Simulation summary

orthorhombic HfSnS$_{3}$ (space group Pnma), 300 K by r²SCAN+rVV10 → median MFP of heat-carrying phonons 21 nm, median group speed of heat-conducting phonon modes 1.7 km s⁻¹, median relaxation time τ of the heat carriers 11 ps
monoclinic GaAlO$_{3}$ (space group C2/m) by r2SCAN → phonon-induced slope of E$_{g}$(T) at 300 K without thermal expansion -0.57 meV/K, band gap ZPR at fixed lattice parameters -579 meV, constant-volume vibrational band-gap renormalisation at 300 K -660 meV
orthorhombic AlTaO$_{4}$ (space group Pnc2) by r2SCAN → wavenumber of the most intense infrared band 330 cm⁻¹, IR intensity of the most intense mode 1177 km/mol, total intensity of the IR-active modes 7038 km/mol, maximum polar-mode LO frequency ω$_{LO}$ 888 cm⁻¹
Pt2CrSe6 (space group C2/m) by r²SCAN+rVV10 → vibrational free energy at 50 K 29 meV/atom, vibrational free energy at 100 K 25 meV/atom, vibrational free energy at 200 K 5 meV/atom, vibrational free energy at 298 K -25 meV/atom, vibrational free energy at 600 K -163 meV/atom, vibrational free energy at 1000 K -405 meV/atom
CuPt2S4 (space group P2/m), electrons by r²SCAN + SOC (remark: The undoped crystal's own electrons and holes change the coefficient by 10 μV/K or more up to 10¹⁹ per cm³ at 600 K and up to 10²⁰ at 900 K, and the second set's often at heavier doping and lower temperature too. Those values hang on the gap, and on giving electrons and holes the same relaxation time. r2SCAN usually makes a gap too narrow. HSE06 gives these bands a gap of 0.98 eV) → thermoelectric power (TEP) at 300 K with doping of 1e+18 per cubic centimetre -431 μV K⁻¹, thermoelectric power (TEP) at 300 K with doping of 1e+19 per cubic centimetre -253 μV K⁻¹, thermoelectric power (TEP) at 300 K with doping of 1e+20 per cubic centimetre -131 μV K⁻¹, thermoelectric power (TEP) at 300 K with doping of 1e+21 per cubic centimetre -54 μV K⁻¹
monoclinic Y$_{2}$Al$_{3}$Si$_{2}$ (space group C2/m) by r2SCAN → √⟨u_a²⟩ of Y at 298 K 0.062 Å, b-axis RMS displacement of Y at 298 K 0.067 Å, u$_{rms}$ of Y along c at 298 K 0.071 Å, √⟨u_a²⟩ of Al at 298 K 0.105 Å, b-axis RMS displacement of Al at 298 K 0.083 Å, u$_{rms}$ of Al along c at 298 K 0.087 Å
SrMgP3O2N5 (space group P21/c) by r2SCAN → nearest-neighbour P–O distance 1.55 Å, nearest-neighbour P–N distance 1.62 Å, nearest-neighbour Mg–O distance 2.04 Å, nearest-neighbour Sr–O distance 2.57 Å
orthorhombic SrMgF$_{4}$ (space group Cmc2$_{1}$) by r2SCAN → electron polaron coupling constant α 5.37, polaron binding energy E$_{pol}$ (electron) 238 meV, electron polaron effective mass 2.8 mₑ, effective longitudinal optical phonon frequency 41 meV
monoclinic YAs$_{3}$O$_{9}$ (space group Cc) by r2SCAN (remark: signs depend on the cell's orientation) → r42 Pockels coefficient -1.68 pm/V, r23 Pockels coefficient -1.66 pm/V, r33 Pockels coefficient 0.99 pm/V, r11 Pockels coefficient -0.93 pm/V, r13 Pockels coefficient 0.77 pm/V, r62 Pockels coefficient 0.58 pm/V
monoclinic TaS$_{3}$ (space group C2/m), 300 K by r²SCAN+rVV10 → cutoff frequency for 50% of the phonon heat transport 52 cm⁻¹, cutoff frequency for 90% of the phonon heat transport 126 cm⁻¹
monoclinic Cu$_{2}$MgSiSe$_{2}$S$_{2}$ (space group C2) by r²SCAN + SOC → n$_{i}$ at 900 K 2.2e+15 cm^-3
tetragonal GaSbO$_{4}$ (space group I4$_{1}$md) by r2SCAN → maximum polar-mode LO frequency ω$_{LO}$ 779 cm⁻¹
triple perovskite Ba$_{3}$NiNb$_{2}$O$_{9}$ by r²SCAN+U → total magnetic moment per atom 0.0 μB per atom; vs experiment: saturation moment per atom 0.1467 μB (polycrystal, in a saturating field, 1.4 K, high-field DC magnetization)
rhombohedral Mg$_{2}$NbVO$_{6}$ (space group R3) by HSE06 → high-frequency dielectric constant 4.40, refraction index 2.10, n$_{max}$ − n$_{min}$ 0.021, below-gap reflectance 0.126, electronic polarizability 13.4 Å³ per formula unit
monoclinic Fe$_{3}$B$_{7}$O$_{14}$ (space group Cc), 300 K by r²SCAN+U → 50% quantile of the κ$_{L}$-weighted phonon frequency distribution for a 100 nm grain size 98 cm⁻¹, 90% quantile of the κ$_{L}$-weighted phonon frequency distribution for a 100 nm grain size 298 cm⁻¹
orthorhombic Ca$_{2}$SiS$_{4}$ (space group Pnma), 300 K by r2SCAN → percentage ratio of third-order to harmonic forces under classical thermal sampling 18, four-phonon scattering as a percentage of all scattering of heat-carrying phonons 7, coherence contribution to lattice thermal conductivity in percent 8